DFT-r2SCAN run on rhombohedral ScAlO3 (R3c) finished: crystal density = 4.076 g/cm3, average nearest-neighbor distance ⟨dNN⟩ = 1.912 Å, lattice constant a = 5.076 Å, unit-cell edge length c = 13.14 Å, mean nearest-neighbour (NN) distance of scandium for a coordination number of 6 = 2.135 Å [observed: ScAlO3 (perovskite, Pnma): density = 4.28 g/cm³]
DFT-r2SCAN run on In3BNSb3 (R3m) finished: atomic volume = 25 A^3/atom
MS-B86bl run on CaLaCuGa (F-43m) finished: formation energy = -0.3 eV atom⁻¹
revPBE0 run on MgCu2GeSe4 (I-42m) finished: calculated electronic band gap = 1.9 eV
DFT-PBEsol run on tetragonal BaLaS2F (P4/nmm), +0.5% biaxial strain in the (100) plane finished: atomic volume = 25 A^3/atom
DFT-PBEsol run on hexagonal LiCu6In (P-6m2) finished: DOS within ~0.2 eV of EF = 0.232 states/eV per atom, Voigt–Reuss–Hill shear modulus = 44.36 GPa, Hill-averaged Young's modulus = 118.3 GPa, C11 = 179.4 GPa, C12 = 102.5 GPa, C13 = 67.95 GPa
DFT-PBEsol run on monoclinic Ag4C2SO5 (Pm) finished: vt (polycrystal) = 1.321 km s⁻¹, θD from the mean sound velocity = 186.0 K
DFT (LDA) run on orthorhombic LaIrPt (Imma) finished: DOS within ~0.2 eV of EF = 0.645 states/eV per atom
DFT-r2SCAN run on AgPdP (F-43m) finished: DOS within ~0.2 eV of EF = 0.515 states/eV per atom, ⟨vF⟩ = 7.687 10⁵ m/s, orientationally averaged unscreened plasma frequency = 6.957 eV, product of resistivity and electron mean free path, averaged over directions = 7.874 10⁻¹⁶ Ω m²
DFT-PBEsol run on NbPtNi4 (F-43m) finished: DOS within ~0.2 eV of EF = 0.780 states/eV per atom, Voigt–Reuss–Hill shear modulus = 123.7 GPa, Hill-averaged Young's modulus = 319.8 GPa, C11 = 409.3 GPa, C12 = 181.1 GPa, C44 = 130.5 GPa
BEEF-vdW run on tetragonal FeTl3 (P4_2/mnm) finished: DOS within ~0.4 eV of EF = 0.659 states/eV per atom, spin polarization P close to the Fermi level = -17.52 %, maximum atom-resolved spin moment = 2.664 Bohr magnetons
DFT-PBEsol run on trigonal Ni2Cu2Ge (P-3m1) finished: atomic volume = 13 A^3/atom
DFT-r2SCAN run on trigonal Cd3ZnSe4 (P3m1) finished: frequency of the lowest Γ-point optical mode (negative values denote imaginary frequencies) = 28.39 cm⁻¹, orientation-averaged phonon thermal conductivity at room temperature = 4.668 W m⁻¹ K⁻¹, lattice contribution to the thermal conductivity normal to the c axis at room temperature = 4.702 W m⁻¹ K⁻¹, c-axis κ_lat at room temperature = 4.600 W m⁻¹ K⁻¹, isotropic average of the lattice thermal conductivity tensor at room temperature in the absence of isotopic disorder = 4.764 W m⁻¹ K⁻¹
DFT-HSE06 run on Rh4GaAlSn2 (Pmmm) finished: formation energy = -0.8 eV atom⁻¹
AM05 run on monoclinic Cu2Ga2SeSTe2 (C2) finished: formation energy = -0.3 eV atom⁻¹
DFT-HSE06 run on tetragonal Al4NP2Sb (P-4m2), +0.8% biaxial strain in the (110) plane finished: frequency of the lowest Γ-point optical mode (negative values denote imaginary frequencies) = 70.90 cm⁻¹
r²SCAN+SOC run on triclinic Cs2Sb2STe2Se (P1) finished: formation energy = -0.7 eV atom⁻¹
DFT-HSE06 run on hexagonal SrAu5 (P6/mmm) finished: formation energy = -0.4 eV atom⁻¹
vdW-DF2 run on cubic BaPO3 (Fm-3m) finished: formation energy = -2.1 eV atom⁻¹
rVV10 run on WMo2S5Te (P3m1), +0.5% biaxial strain in the (0001) plane finished: atomic volume = 20 A^3/atom
r²SCAN+rVV10 run on FeC2N2S2 (P-1) (remark: doubtful) finished: atomic volume = 16 A^3/atom [observed: FeC2N2S2 (C2/m): volume = 16.92 Å³/atom (10 K, diffraction)]
DFT-HSE06 run on tetragonal Mg2ScPd3 (P4/mmm), +1.5% uniaxial strain along [110] finished: frequency of the lowest Γ-point optical mode (negative values denote imaginary frequencies) = 83.30 cm⁻¹
PET-OMat-S (machine-learned potential) run on wurtzite BP (P63mc), +0.8% uniaxial strain along [11-20] (remark: without LO-TO splitting) finished: highest-frequency Γ mode without LO–TO splitting = 796 cm⁻¹ [observed: unstrained BP (zinc blende, F-43m): highest zone-centre phonon = 794 cm⁻¹ (300 K, Raman scattering)]
DFT-PBEsol run on rhombohedral Ta3Mo4 (R-3m) finished: frequency of the lowest Γ-point optical mode (negative values denote imaginary frequencies) = 133.1 cm⁻¹, phonon resistivity ρph perpendicular to c at room temperature = 4.369 μΩ cm, phonon-induced electrical resistivity in the c direction at room temperature = 5.492 μΩ cm, electron-phonon coupling strength λ = 0.206, electron MFP at room temperature = 20.23 nm
AM05 run on tetragonal Sr2HfS4 (I4/mmm), on the lattice of Ba2HfS4 finished: calculated direct band gap = 0.995 eV
DFT-r2SCAN run on cubic CdRh2Al (Fm-3m) finished: atomic volume = 15 A^3/atom
mBEEF run on RbKCaSnO4 (P2/m) (remark: doubtful) finished: hole eff. mass (directional harmonic avg.) = 1.591 m_e
PET-MAD-S 1.6 (machine-learned potential) run on trigonal NaSrScF6 (P312) finished: formation energy = -4.0 eV atom⁻¹
rev-vdW-DF2 run on tetragonal TiNbSb (I4/mmm) finished: DOS within ~0.2 eV of EF = 0.728 states/eV per atom
DFT-r2SCAN run on tetragonal Sr2NbO4 (I4/mmm), at 20 GPa finished: DOS within ~0.2 eV of EF = 0.349 states/eV per atom
DFT-r2SCAN run on tetragonal Ti2Co3NiAl6 (I4mm), at 3 GPa finished: lattice constant a = 3.953 Å, unit-cell edge length c = 19.46 Å, crystal density = 5.384 g/cm3, average nearest-neighbor distance ⟨dNN⟩ = 2.497 Å, shortest Co nearest-neighbour distance = 2.430 Å, distance from Co to its farthest first-shell neighbor = 2.452 Å
AK13 run on tetragonal Ca4AsTe2Cl (I4/mmm) finished: average ε∞ = 4.966, polarization-averaged long-wavelength refractive index = 2.228